Computed values

NbSn2S6 in P-3m1, at 2 GPa | rVV10 | density of states within about 0.2 eV of the Fermi energy 0.283 states/eV per atom
HgS3SeZn3 in #156, +3% uniaxial strain along [1-100] | optB88-vdW | electron effective mass m* 0.12 m_0
CdSiTi2 in #47, +5.4% shear strain between [010] and [100] | r2SCAN meta-GGA | density of states within about 0.2 eV of the Fermi energy 0.794 states/eV per atom | Fermi velocity averaged over the Fermi surface 2.538 10⁵ m/s | elastic strain energy 12.73 meV per atom | τ_shear 4.665 GPa
ruthenium tetraoxide in #15, at 8 GPa | rev-vdW-DF2 | calculated VBM–CBM gap 1.94 eV
AsCaMn2P in #156, at 8 GPa | r2SCAN+rVV10 | average volume per atom 18.3 Å³ per atom
yttrium orthoscandate in #194, +3% biaxial strain in the (0001) plane, other dimensions held | LAK | elastic strain energy 27.89 meV per atom | mean in-plane normal stress in the tension-positive convention 10.29 GPa
calcium disilicide in #225 | PET-MAD-S 1.6 (machine-learned potential) | ΔHf 0.56 eV atom⁻¹ [experimental value: CaSi2 (C12, R-3m): formation enthalpy -151 kJ/mol, or -0.522 eV/atom (298 K)]
BiO2Rb in #166 | WC | hole effective mass (harmonic mean over directions) 1.621 m_0
C8GeSi7 in #160 | GFN1-xTB (tight binding) | electron effective mass m* 0.41 m_0
hcp elemental tin | DFT (PBEsol) | density of states within about 0.2 eV of the Fermi energy 0.503 states/eV per atom
LaRu3Si2 in #191, started as P6/mmm | SevenNet-0 (machine-learned potential) | average volume per atom 16.9 Å³ per atom [experimental value: LaRu3Si2 (P63/m): volume 16.55 Å³/atom (diffraction)]
β-CoGa, on the lattice of CoAl | revPBE | magnetic moment per atom 0.00 μB per atom